Simulation summary

Task: estimate the BLYP result for Zn2InAl3O8 (space group R-3m).
Answer: theoretical bandgap 3.02 eV

Q: What does PBE give for TaVO5 (space group No. 26)?
A: The theoretical bandgap is 1.69 eV.

Experiment gives unstrained AgAlSe2 (I-42d) a band gap of 2.55 eV.
Task: estimate the HSE06@PBE result for chalcopyrite AgAlSe2 (space group No. 122) ((110) plane strained biaxially by -3%).
Answer: theoretical bandgap 2.19 eV

Q: What does PBE give for Ru5Rh (space group P-3m1) (-1.2% biaxial strain in the (0001) plane)?
A: The theoretical bandgap is 0.00 eV.

Measurements on Lu2Si2O7 (C2/m) find an optical gap of 7.15 eV (10 K, exciton peak in synchrotron VUV luminescence excitation).
Task: estimate the HSE06@PBE result for Lu2Si2O7 (space group C2/m).
Answer: theoretical bandgap 6.59 eV

Q: What does RPBE give for Cr6RuCoN2 (space group P4/mmm)?
A: The theoretical bandgap is 0.00 eV.

Task: estimate the PBEsol result for FeB2 (space group No. 191) ([0001] axis strained uniaxially by -1.2%).
Answer: theoretical bandgap 0.00 eV

Task: estimate the PBE result for RuCu4Al10 (space group No. 166) ((0001) plane strained biaxially by +0.8%).
Answer: theoretical bandgap 0.00 eV

In the lab, SnSSe (alloy, P-3m1) shows a band gap of 1.59 eV (nanostructure, diffuse reflectance).
Q: What does GW (G0W0@PBE) give for 1T-SnSSe?
A: The theoretical bandgap is 1.42 eV.

Q: What does vdW-DF2 give for Ge3Sn3Si2 (space group No. 8) (P = 4.5 GPa)?
A: The theoretical bandgap is 0.00 eV.

Q: What does LDA give for GeSi5N8 (space group No. 82) ((100) plane strained biaxially by +0.75%) (remark: doubtful: the k-points may have missed a band edge, or a crossing of bands)?
A: The theoretical bandgap is 3.44 eV.

Task: estimate the GW (G0W0@PBE) result for half-Heusler HfPdSn (space group No. 216).
Answer: theoretical bandgap 0.70 eV

Q: What does PBEsol give for In3GaSe4 (space group No. 121) ([001] axis strained uniaxially by +0.75%)?
A: The theoretical bandgap is 0.00 eV.

Task: estimate the B3LYP result for NaAuTe (space group P63/mmc).
Answer: theoretical bandgap 0.58 eV

Measurements on unstrained InGaP2 (CuPt-ordered, R3m) find a band gap of 1.8 eV (298 K, spontaneously ordered sample, approximate value).
Q: What does GW (G0W0@PBEsol) give for CuPt-ordered InGaP2 (space group No. 160) ((0001) plane strained biaxially by +2%)?
A: The theoretical bandgap is 0.87 eV.

Task: estimate the HSEsol result for a 2D sheet of Bi5SbTe9 (in-plane εxx = εyy = +0.5%).
Answer: theoretical bandgap 1.18 eV